Simulation summary

| formula | symmetry | case | method | result | measured |
|---|---|---|---|---|---|
| CuPt-ordered GaP<sub>0.5</sub>As<sub>0.5</sub> | - | Te incorporated on the As sublattice (Te<sub>As</sub>), Te doping level: 14.3% | GGA-PBE | a-axis length 4.014 Å; unit-cell edge length c 19.72 Å; average of the 4 shortest interatomic distances from the doping site 2.705 Å; change in average atomic volume 3.088 % | - |
| CsLaNF | R3m | S substituting for N, 1 in 7 | GGA-PBE | a-axis length 3.920 Å; unit-cell edge length c 21.69 Å; average of the 3 shortest interatomic distances from the doping site 2.892 Å; change in average atomic volume 4.207 % | - |
| Cu<sub>2</sub>InGaO<sub>4</sub> | P-3m1 | - | GGA-PBE | a-axis length 3.186 Å; unit-cell edge length c 11.64 Å; density 6.092 g/cm^3; mean nearest-neighbour (NN) spacing 1.922 Å; average distance between Cu and its 2 nearest neighbours 1.856 Å | - |
| Ru<sub>3</sub>IrO<sub>8</sub> | Cmmm | Bi incorporated on the Ru sublattice (Bi<sub>Ru</sub>) (site 2 of 2), 1/6 substitution | GGA-PBE | a-axis length 6.479 Å; cell length b 6.536 Å; unit-cell edge length c 6.395 Å; average of the 6 shortest interatomic distances from the doping site 2.185 Å; change in average atomic volume 5.233 % | - |
| silver (Ag) | - | (0001) film, thickness t ≈ 12 Å | GGA-PBEsol | a-axis length 2.869 Å; mean nearest-neighbour (NN) spacing 2.857 Å; vertical height h between the lowest and highest atoms 9.315 Å | - |
| WMoN2 | P3m1 | - | GGA-PBE | a-axis length 2.861 Å; unit-cell edge length c 11.52 Å | - |
| Si<sub>2</sub>CGe | R3m | - | GGA-PBE | a-axis length 3.424 Å; unit-cell edge length c 18.12 Å; density 3.814 g/cm^3; mean nearest-neighbour (NN) spacing 2.047 Å; shortest interatomic contact 1.917 Å | - |
| Y<sub>2</sub>CH<sub>2</sub> | P-3m1 | N incorporated on the C sublattice (N<sub>C</sub>), 1/6 substitution | r²SCAN | a-axis length 3.642 Å; unit-cell edge length c 5.979 Å; average of the 6 shortest interatomic distances from the doping site 2.497 Å; change in average atomic volume -1.616 % | - |
| B20 manganese monosilicide | P2<sub>1</sub>3 | Zn incorporated on the Si sublattice (Zn<sub>Si</sub>), Zn doping level: 12.5% | GGA-PBEsol | a-axis length 4.501 Å; average of the 13 shortest interatomic distances from the doping site 2.596 Å; change in average atomic volume 1.966 % | - |
| YTaW<sub>4</sub> | F-43m | Nb incorporated on the Ta sublattice (Nb<sub>Ta</sub>), 1/4 substitution | GGA-PBEsol | a-axis length 7.586 Å; average of the 16 shortest interatomic distances from the doping site 3.182 Å; change in average atomic volume 0.086 % | - |
| monoclinic cobalt monogermanide | - | - | GGA-PBE | a-axis length 11.71 Å; cell length b 3.759 Å; unit-cell edge length c 4.929 Å; density 8.161 g/cm^3; mean nearest-neighbour (NN) spacing 2.397 Å; conventional unit-cell parameter β 99.36 degrees | a = 11.65, b = 3.807, c = 4.945 Å (on the paper's own axes), density 8.24 g/cm³ (Ni3Sn4 type, pycnometric) |
| LaAgO<sub>2</sub> | R-3m | - | GGA-PBEsol | a-axis length 3.799 Å; unit-cell edge length c 18.23 Å; density 6.093 g/cm^3; mean nearest-neighbour (NN) spacing 2.120 Å; shortest interatomic contact 2.021 Å | - |